Simulation summary

* B2 CoGa(110) surface (Pm-3m), 6.1 Å thick film: r²SCAN+rVV10 (remark: doubtful: it includes the strain energy of another functional's geometry) specific surface energy 2.07 J/m2
* GaAlO<sub>3</sub> (gallium aluminum oxide) (R32): r2SCAN cell parameter a 4.876 Å, length of lattice vector c 13.21 Å
* CsCl-type RuAl: optB86b-vdW DOS within ~0.4 eV of E<sub>F</sub> 0.765 states/eV per atom
* Na3As-type Na<sub>3</sub>Sb(0001) surface, 19.1 Å thick film: HSE06@PBE CBM depth below vacuum 2.08 eV [experiment: Na3Sb (P63/mmc): electron affinity 2.1 eV]
* GeSb<sub>2</sub>STe<sub>3</sub> (R3m), 2D sheet, 1L nanosheet: LDA computed lowest direct bandgap 0.496 eV
* NaLiTaNbS6 (R3): LDA (remark: doubtful: it includes the strain energy of another functional's geometry) energy relative to the composition-weighted average of Li<sub>2</sub>TaNbS<sub>6</sub> and Na<sub>2</sub>TaNbS<sub>6</sub> in their R3 forms 12.90 meV per atom
* ordered GaSe<sub>0.125</sub>S<sub>0.875</sub>, 2D sheet: PBEsol avg. NN distance r<sub>NN</sub> 2.354 Å, vertical distance between the top and bottom atoms 4.802 Å, cell parameter a 7.210 Å, mean nearest-neighbour (NN) distance of sulfur for a coordination number of 3 2.349 Å, mean nearest-neighbour (NN) distance of selenium for a coordination number of 3 2.446 Å
* Ge<sub>2</sub>Si<sub>5</sub> (P1), neutral Ge on the Si site (Ge<sub>Si</sub>) (site 9 of 10), Si-rich environment, 28 atoms per supercell: PET-OMat-S (machine-learned potential) formation enthalpy -0.02 eV
* ordered GaP<sub>0.5</sub>As<sub>0.5</sub>(11-20) surface (P3m1), 7.9 Å thick film: PET-OMAD-S (machine-learned potential) specific surface energy 0.67 J/m2
* ordered Si<sub>0.5</sub>Ge<sub>0.5</sub>(0001) surface (R-3m), H-terminated 6.5 Å slab: PBE0@PBE computed lowest direct bandgap 2.669 eV
* 2H-MoTe2 (P63/mmc), sheet, 2 layers: HSE06@PBE CBM depth below vacuum 3.54 eV [experiment: MoTe2 (P63/mmc): electron affinity 4.14 eV (film, 5.6 nm, UPS valence edge combined with the Tauc gap)]
* NiAs-type PtSn, neutral Pt monovacancy (V<sub>Pt</sub>), calculated in a cell of 32 atoms: BLYP DOS within ~0.4 eV of E<sub>F</sub> 0.403 states/eV per atom
* TaZnB<sub>4</sub> (tantalum zinc boride) (Pmmm), C incorporated on the B sublattice (C<sub>B</sub>) (site 2 of 2), doped with 6.25% carbon: PBE cell parameter a 3.039 Å, b 3.418 Å, length of lattice vector c 5.278 Å, doped-site bond distance d<sub>avg</sub>, averaged over the 3 nearest neighbours 1.653 Å, lattice volume change on a per-atom basis -0.093 %
* TiMoS<sub>2</sub>Se<sub>2</sub> (P-6m2): GFN1-xTB (tight binding) DOS within ~0.4 eV of E<sub>F</sub> 0.678 states/eV per atom
* Sb<sub>2</sub>S<sub>2</sub>BrI, 2D sheet: LAK VBM depth below vacuum 5.78 eV
* Ge<sub>2</sub>SbGaTe<sub>5</sub> (P3m1): rev-vdW-DF2 DOS within ~0.4 eV of E<sub>F</sub> 0.340 states/eV per atom